Computed values

AlCdCuS3 [No. 8], +2% biaxial strain parallel to (001) by HSE06 hybrid DFT → lattice constant a 13.13 Å, b-axis lattice constant 3.927 Å, unit-cell edge length c 5.443 Å, density 3.921 g/cm3, mean nearest-neighbour (NN) spacing 2.315 Å, distance from cadmium to the closest atom in its first coordination shell 2.522 Å
AlB6N4P3 [No. 160], +3% biaxial strain parallel to (0001) by GFN1-xTB (tight binding) → mean atomic volume 9.8 Å^3/atom
alpha-Bi2SeO5, +4.5% (001) biaxial strain, out-of-plane dimension fixed by r2SCAN+D3(BJ) → calculated band-gap energy 3.41 eV
TeCl3 [No. 8], pressure: 4 GPa by rVV10 → min. optical phonon freq. at Γ (imag. as negative) 58.27 cm-1
monoclinic silver(I) carbonate, pressure: 7.5 GPa by HSE06 hybrid DFT → mean atomic volume 11.5 Å^3/atom; vs expt.: Ag2CO3 (P21/m) at ambient pressure: volume 12.57 Å³/atom (diffraction)
Pd4NbTi [No. 65] by HSE06 hybrid DFT (remark: doubtful: the cell and its end members may not have kept one structure) → energy of mixing ΔE_mix (reference states: NbPd2 and TiPd2, both in space group I4/mmm) -18.21 meV per atom
AlIn3As4 [No. 6] by r2SCAN meta-GGA → min. optical phonon freq. at Γ (imag. as negative) 43.92 cm-1
Cs2N3Br [No. 127] by r2SCAN meta-GGA (remark: doubtful) → hole effective mass (harmonic mean over directions) 3.309 m0
CoPtGeSi [Pmc21] by MACE-MPA-0 (machine-learned potential) → bulk modulus B_0 175 GPa
YBO2S [No. 36] by DFT (PBEsol) → ε_s 9.8
Zn4BeS3Te2 [No. 160], +1% biaxial strain parallel to (10-10) by DFT (PBEsol) → calculated minimum direct energy gap 0.308 eV
GeSi5 [No. 44], -0.75% uniaxial strain parallel to [010] by SOGGA11-X → calculated minimum direct energy gap 3.423 eV
Mg6ZnGa [Pm-3] by PET-OMAD-S (machine-learned potential) → formation energy -0.02 eV/atom
ScGaN2 [Cm], +2% uniaxial strain along [010], other dimensions held by HSE06 hybrid DFT → calculated minimum direct energy gap 2.854 eV, energy relative to the unstrained structure 4.290 meV per atom, uniaxial normal stress (compression negative) 5.414 GPa
Nb2ScSi [No. 123], lattice fixed to that of ScNb2Al by HSE06 hybrid DFT → calculated band-gap energy 0.00 eV
chalcopyrite copper gallium disulfide [No. 122], -3% uniaxial strain parallel to [110] by HISS+SOC → calculated band-gap energy 2.93 eV; vs expt.: unstrained CuGaS2 (I-42d): band gap 2.5 eV (10 K, free-exciton photoluminescence)
beta-copper(I) aluminate by optPBE-vdW → mean atomic volume 11.5 Å^3/atom; vs expt.: CuAlO2 (R-3m): volume 10.04 Å³/atom (diffraction)
CuIn5 [No. 164] by HSE06 hybrid DFT → density of states within about 0.2 eV of the Fermi energy 0.381 states/eV per atom
AgLiB2Te4 [No. 82] by MACE-MPA-0 (machine-learned potential) (remark: doubtful: it relaxed to a cell whose proportions differ from the given one's by over 8%; without LO-TO splitting) → maximum zone-center phonon frequency (no LO-TO splitting) 422 cm-1
Zn4Au4InMgBa2 [No. 12] by MACE-MPA-0 (machine-learned potential) → shear modulus (VRH average) 19.77 GPa, VRH-averaged elastic modulus E 52.13 GPa, maximum phonon frequency at Γ (simulation cell) 187.9 cm-1, energy of mixing ΔE_mix (reference states: BaMgAu2Zn2 and BaInAu2Zn2, both in space group P-3m1) -0.416 meV per atom, VRH Poisson's ratio 0.319, isotropic aggregate V_P 2.925 km/s
CdMg [No. 123] by DFT (PBEsol) → density of states within about 0.2 eV of the Fermi energy 0.336 states/eV per atom, Drude ħω_p (rms average over x, y and z) 8.870 eV, in-plane Drude plasma frequency 8.591 eV, c-axis Drude plasma frequency 9.405 eV, direction-averaged ρλ 8.814 10⁻¹⁶ Ω m², ρλ figure of merit for basal-plane transport 9.353 10⁻¹⁶ Ω m²
In2O3 [R-3], +0.75% shear strain between [11-20] and [1-100] by evGW0@PBEsol → calculated band-gap energy 2.47 eV; vs expt.: unstrained In2O3 (Ia-3): optical gap 3.7 eV (roughly, the onset of strong absorption, above a weak onset, at an unstated temperature)
Zn4Mg4S5Se3 [No. 156] by SCAN+rVV10 → hole effective mass (harmonic mean over directions) 0.492 m0
Ac2SeSBr2 [No. 115] by r2SCAN meta-GGA → hole effective mass (harmonic mean over directions) 0.842 m0